First-principles data

| formula | symmetry | system | measured | functional | remark | result |
|---|---|---|---|---|---|---|
| wurtzite InN | - | -0.8% [11-20] uniaxial strain | InN (F-43m): highest zone-centre phonon 457 cm⁻¹ (film, Raman scattering) | vdW-DF2 | without LO-TO splitting | top optical phonon 506 cm-1 |
| monoclinic Hf₂S₂Se₃TeV | Cm, no. 8 | - | - | vdW-DF-cx | - | calculated band gap 0.00 eV |
| Cs2O8IBr | I-4m2 | +1.5% biaxial strain in the (001) plane | - | DFT-PBEsol | - | energy relative to the unstrained cell 0.762 meV/atom; mean in-plane stress, positive in tension 0.367 GPa |
| Ag2Cu | P63/mmc | on the lattice of Pt2Cu | - | DFT-r2SCAN | - | resistivity times mean free path, ρλ (along c) 8.370 10⁻¹⁶ Ω m² |
| tetragonal AlCTiY₂ | P4/mmm, no. 123 | - | - | DFT (LDA) | doubtful: the cell and its end members may not have kept one structure | energy of mixing from Y3AlC and Ti3AlC in the Pm-3m structure 93.82 meV/atom |
| wurtzite TeZn | P6₃mc, no. 186 | 1 GPa | TeZn (P63mc): band gap 2.3 eV (nanostructure, micro-photoluminescence of single nanowires at room temperature) | DFT-r2SCAN | - | calculated band gap 1.94 eV |
| K2H2S | C2/c | - | - | DFT-PBEsol | - | energy of formation -0.66 eV/atom |
| hexagonal CuLa₃Se₇Sn | P6₃, no. 173 | - | - | PET-MAD-S 1.6+D3(BJ) (machine-learned potential) | without LO-TO splitting | top optical phonon 257 cm-1 |
| Cd4MgBeSe5Te | Cm | - | - | DFT-HSE06 | without LO-TO splitting | top optical phonon 474 cm-1 |
| SrCaSn3O8 | Cm | - | - | MACE-MPA-0 (machine-learned potential) | - | energy of formation -2.29 eV/atom |
| tetragonal Cu₂InPd₂Sn | I4mm, no. 107 | - | - | HISS | - | lowest optical phonon at the zone centre (negative if imaginary) 63.66 cm⁻¹ |
| orthorhombic BiGaIn₄P₄ | Imm2, no. 44 | - | - | SOGGA | - | energy of formation -0.08 eV/atom |